β-molybdenum disilicide; PET-OMat-S (machine-learned potential); K_0 198 GPa; vs experimental value: MoSi2 (I4/mmm): bulk modulus 210 GPa
Mo5B2Si (I4/mcm); DFT (PBEsol); volume 12.4 A^3/atom; vs experimental value: volume 12.47 Å³/atom (diffraction)
ordered CdS0.6Se0.4 (R-3m, no. 166); WC; volume 21.0 A^3/atom
RuHfSr2O6 (P4/mbm, no. 127); SevenNet-0 (machine-learned potential); volume 13.2 A^3/atom